crystal  symmetry  case  functional  remark  result  observed
ionization equilibrium HNCS ⇌ H⁺ + NCS⁻ (aqueous)  -  ligand, in any protonation state: thiocyanate  ωB97M-V/SMD//B3LYP-D4 with 12 explicit outer waters  the method's mean absolute error on like measurements is 1.1 log units; a structure keeps a stray imaginary mode  acid ionization constant (pK_a) at 25 °C -2.5; ΔG°_rxn(25 °C) -14.1 kJ mol⁻¹  -
reaction NH3* + F* → NH2* + HF* on Rh(111) precovered with 6.0 N per nm²  -  A = 1.01 nm²  RPBE//rev-vdW-DF2  the layer rearranges into a lower form than its reference; the layer has a lower arrangement that the search missed  reverse barrier height, Eb,rev, from products at infinite separation on the surface 0.51 eV  -
beta-Ga₂O₃  -  F_O-Vac_Ga complex, charge -1, spin 1/2, on the Ga site with 4 O at a mean 1.84 Å and the O site with 3 Ga at a mean 1.91 Å, about Cs symmetry, nucleus: Ga with 4 O at 1.82 to 1.86 Å, 4.28 Å from the atom with the most spin  PBEsol on HSE06 geometries  -  e²qQ/h for ⁶⁹Ga 15.1 MHz; ∫(ρ↑ − ρ↓) dV over the atom's Voronoi cell 0.000 electrons  -
amorphous oxide of In and Zn in the atomic ratio 1:3  -  Zn atom (bonded to 4 O; 3.93 Å from the defect) at interstitial H (charge -1; as H on metal; nearest metals Zn at 1.6 Å, Zn at 1.9 Å, In at 2.9 Å, Zn at 3.0 Å and Zn at 3.0 Å)  LAK on r2SCAN geometries  such values missed their lab check; a learned potential made the glass; usually not the lowest form at this charge; the sign means little, as η is near 1  ⁶⁷Zn quadrupole coupling constant (C_Q) 22.3 MHz  -
O1-CoO₂  P3̄m1  -  rev-vdW-DF2  has imaginary modes; open d shells are described poorly without a U  cell volume per atom 9.7 Å³/atom  CoO2 (Cm): volume 10.12 Å³/atom (diffraction)
aqueous cleavage of the Si-P bond of SiH2(OH)-PH2 (a cluster model of phosphorus-doped silicon) by F⁻  -  3 additional explicit water molecules, 1 M etchant, associative mechanism  r2SCAN-D4/SMD//B3LYP-D4  this method missed its lab check  Gibbs energy change ΔG for forming the prereaction complex from the separated reactants at 25 °C 15.4 kJ mol⁻¹; ΔG‡(TS1) vs. separated reactants (Si–F formation, 25 °C) 37.7 kJ mol⁻¹; ΔG(INT1, adduct) at 25 °C relative to separated reactants 28.8 kJ mol⁻¹; ΔG of TS2 vs. separated reactants (Si–P cleavage, 25 °C) 39.1 kJ mol⁻¹; Gibbs free energy of the second intermediate (bond cleaved, new group on the central atom) relative to the separated reactants at 25 °C 23.3 kJ mol⁻¹; Gibbs free energy of TS3 (H transfer) relative to the separated reactants at 25 °C 18.2 kJ mol⁻¹  -
added hydrogen atom in amorphous Ru₅₀Ta₅₀  -  one supercell, highest-energy transition state of the easiest percolating path, with Ta atoms at 1.83, 1.85 and 1.88 Å  r²SCAN  a learned potential made the glass  Bader atomic charge q(H) -0.61 e; H partial volume (approx.) 2.7 Å^3; maximum atomic displacement in the host (occurring for Ta) 0.11 Å  -
PtAl  P213  free-standing 1.2 nm diameter [110] nanowire, 54 atoms per repeat, as Al27Pt27, 300 K, current along the wire  r²SCAN  not checked against measurements  Sharvin conductance at a Fermi-level offset of -0.2 eV 2.53 G₀; Sharvin conductance at a Fermi-level offset of -0.1 eV 3.24 G₀; Sharvin conductance at a Fermi-level offset of +0.1 eV 3.24 G₀; Sharvin conductance at a Fermi-level offset of +0.2 eV 3.44 G₀  -
amorphous oxide of Ga and Zn in the atomic ratio 1:5  -  O atom (bonded to 1 Ga and 2 Zn; 3.21 Å from the defect) at interstitial H (charge -1; as H on metal; nearest metals Zn at 1.7 Å, Zn at 1.8 Å, Zn at 2.6 Å, Zn at 3.3 Å and Zn at 3.3 Å)  LAK on r2SCAN geometries  such values missed their lab check; a learned potential made the glass; usually not the lowest form at this charge  ¹⁷O quadrupolar coupling constant C_Q 4.30 MHz  -
ring-C6 adsorbed on Al/Ni-terminated NiAl(110)  -  ring-C6: a ring of bare carbon atoms  rev-vdW-DF2  this method missed its lab check  formation energy w.r.t. CH₄(g) + H₂(g) 12.86 eV  -
rutile TiO₂ supercell (16 formula units) containing 1 interstitial H plus 1 Ga substituting for Ti  -  lowest-energy config. found, stress = 0, SG P1, ideal rutile axes, a ≤ b  LDA  not checked against measurements; the rutile cell can't hold a distortion that may lower it; undoped rutile TiO2 comes out much too soft; includes local shifts around the defects  average Ti polar off-centering along a 0.003 Å; average polar displacement of Ti along b 0.014 Å; site-averaged Ti polar displacement δc 0.010 Å; ionic dipole moment per unit volume from formal charges 2.5 μC cm⁻²  -
gas-phase reaction TaF(OH)⁻ → TaF + OH⁻  -  -  ωB97M-V//ωB97X-D3(BJ)  not checked against measurements; a ground state's spin is unsure  dissociation energy at 0 K 4.73 eV  -
clean Ru(0001)  -  Cl atom (in Cl4W; bonded to W) of the adsorbed product of the step WCl5 → WCl4* + Cl*, areal coverage of 0.99 per square nanometer  r2SCAN+rVV10  the product may have lower forms  bonded Cl–W distance 2.29 Å; z coordinate relative to the highest non-hydrogen atom of the slab without adsorbate 3.7 Å  -
free-standing (001) slab of polar orthorhombic (Pca21) HfO₂ with 6 cation layers  -  polar axis: c, substitution: O → 2 F, substitutions per face per cell: 1, cell area: 26 Å², face labels: by as-cut polarization  HSE06 on r2SCAN+rVV10 geometries  not checked against measurements; the film left that phase as it relaxed, and what it became depends on the search; rough, as the bare film leaves this phase  formation energy of the F-substituted slab from the clean slab and HF with loss of H₂O, per O replaced by 2 F (negative if favourable) -2.336 eV  -
free-standing (111) slab of polar orthorhombic (Pca21) ZrO₂ with 3 cation layers  -  polar direction c, 46 Å² surface cell with 1 H⁺ attached to the negative face and 1 OH⁻ to the positive face  r2SCAN+rVV10  not checked against measurements; sensitive to the arrangement of H  vacuum level step across the film (positive-polarization side minus negative-polarization side) 0.34 eV; ionization potential change ΔI compared with the bare slab (bulk valence band top to vacuum level, both faces averaged) -0.57 eV  -
an O vacancy with added N near the interface of amorphous SiO2 on amorphous InGaZnO4 (model 2)  -  1.2 Å into the amorphous InGaZnO4 from interface 1  HSE06  one site in one model; an unsure charge correction; this method missed its lab check  thermodynamic transition level ε(+3/+1) relative to the valence band maximum of amorphous InGaZnO₄ 1.07 eV  -
silicon oxycarbide (amorphous, 9 at% C, 0 at% H, model formula Si₄₂C₁₀O₆₄)  -  reaction Si-C + H2O → Si-OH + H-C of one molecule with one Si-C bond, at one 1.98 Å bond picked for a low product, with the attacked Si bonded to 3 O and 1 C, and the leaving C to 4 Si at angles of 108°, 108° and 120° to the bond  PBE0-D3(BJ) on r2SCAN+rVV10 geometries  the glass is a bond-switching model; the highest of 3 saddles; a higher saddle may lie on the way  calculated Eg(Γ) at the transition state 5.64 eV  -
C at the Ir(111)/TiN(111) coincidence interface with N-terminated TiN  -  one solute atom per 1.02 nm², with TiN strained 0.8% and 0.8% to fit a 16:13 surface-cell match at 13.9° rotation  PBEsol  the same calculation in r2SCAN missed its lab check; an idealized interface, with no sites tried inside the TiN  Rice-Wang ΔW_sep per solute, solute retained on the cleaved TiN surface (< 0 embrittling) -1.09 eV  -
amorphous InGaZnO4 of low density (5.24 g/cm³)  -  O atom (bonded to 1 Ga and 2 Zn; 3.11 Å from the defect) at an O vacancy holding one H (charge +1; as H on metal; the missing O was bonded to 1 In, 2 Ga and 1 Zn; nearest metals Ga at 2.0 Å, Ga at 2.0 Å, Zn at 2.1 Å, In at 2.4 Å and Zn at 3.7 Å)  LAK on r2SCAN geometries  such values missed their lab check; a learned potential made the glass; the structure isn't a minimum in HSE06  ¹⁷O quadrupolar coupling constant C_Q 3.99 MHz  -
GaN  P63mc  Ni on Ga's site at the threading edge (a-type) dislocation, Burgers vector 1/3⟨11-20⟩, line along [0001], glide plane (1-100), core structure: 5/7 ring, one defect per 10.4 Å of line  r²SCAN  this method missed its lab check in Si  Eb to the dislocation (Eb > 0 attractive), EF − E_VBM = 1.14 eV 1.99 eV; Eb to the dislocation (Eb > 0 attractive), EF − E_VBM = 1.99 eV 1.40 eV  -
Si(001)-2×1 with all other surface sites capped by H  -  band of the antisymmetric Si-H stretch of SiH3 bonded to Ge (4 modes per cell) at the reacting site after the step Si2H6(g) → SiH3* + SiH3* (at the two atoms of one dimer (bare Ge and bare Ge)), simulation cell of 2.4 nm²  r2SCAN+rVV10  the product may have lower forms  average bond length for the stretching mode 1.485 Å; longitudinal Cartesian force constant between the bonded atoms 16.7 eV/Å²  -
the reaction Mo((CH3)3CN)2N* → Mo((CH3)3CN)N* + (CH3)3CN* on Mo/N-terminated β-Mo2N(001)  -  -  harmonic transition-state theory on r2SCAN+rVV10//rev-vdW-DF2  the same calculation in rev-vdW-DF2 missed its lab check on barriers; the program warned about an electronic state; the saddle has no imaginary mode on a rigid slab  lg(k_fwd/s⁻¹) at 200 °C 2.2; lg(k_fwd/s⁻¹) at 300 °C 4.0; lg(k_fwd/s⁻¹) at 400 °C 5.2; log10 of the backward rate constant in site⁻¹ s⁻¹ at 300 °C and unit coverages 6.5  -
gas-phase silylation Ru(MeCp)2 + SiH4 → Ru(MeCp)(SiH3) + MeCpH  -  MeCpH: 1-methylcyclopentadiene  ωB97M-V//ωB97X-D3(BJ)  not checked against measurements  enthalpy of the singlet transition state for step 1 of 2 relative to the separated reactants at 298 K 148.8 kJ mol⁻¹  -
OH-passivated 4H-SiC(0001) (one Si–OH bond per topmost Si)  -  bis(ethylcyclopentadienyl)ruthenium adsorbed, supercell area of 0.98 nm²  transition-state theory on HSE06-D3(BJ)//r2SCAN+rVV10  not checked against measurements; on the hexagonally stacked one of this polytype's two terraces  Arrhenius activation energy of molecular desorption at 250 °C 0.73 eV; log10[k_des,mol (s⁻¹)] at 150 °C 8.8; log10[k_des,mol (s⁻¹)] at 250 °C 10.5; log10[k_des,mol (s⁻¹)] at 350 °C 11.6; log10[k_des,mol (s⁻¹)] at 450 °C 12.4  -